DFT results

| Formula | Space group | Case | expt. | Functional | Remark | Result |
|---|---|---|---|---|---|---|
| LuTaN2O | P21/c | - | - | MACE-MPA-0 (machine-learned potential) | - | volume per atom 12.5 Å3/atom |
| CaLa2Zn6 | P6/mmm | uniaxial strain ε = +0.75% along [0001] | - | GGA-PBEsol | - | mean density of states in a window of roughly ±0.2 eV centred on EF 0.799 states/eV per atom |
| CaHgSn | P63/mmc | - | - | r²SCAN | doubtful: it relaxed to a cell whose proportions differ from the given one's by over 8% | mean density of states in a window of roughly ±0.2 eV centred on EF 0.175 states/eV per atom |
| Cu2MgZn6 | C2/m | - | - | HSE | - | mean density of states in a window of roughly ±0.2 eV centred on EF 0.188 states/eV per atom |
| D03 Cu3Sn | - | P = 8 GPa | Cu3Sn (Cmcm) at ambient pressure: volume = 14.28 Å³/atom (293 K, diffraction) | GGA-PBEsol | - | volume per atom 13.2 Å3/atom |
| Pt3In | I4/mmm | +1.6% uniaxial strain along [110] | - | r2SCAN+D3(BJ)-ATM+SOC | - | mean density of states in a window of roughly ±0.2 eV centred on EF 0.770 states/eV per atom; average vF 3.200 10⁵ m/s |
| O6Pb2SnTi | Pmm2 | - | - | LDA+U | - | average electron effective mass 0.59 m_0 |
| tetragonal scheelite BVO | I4_1/a | +1.6% biaxial strain parallel to (001), zero out-of-plane strain | - | SevenNet-l3i5 (machine-learned potential) | - | strain-induced change in total energy 5.962 meV atom⁻¹; average in-plane stress (σxx + σyy)/2 (tensile > 0) 4.359 GPa |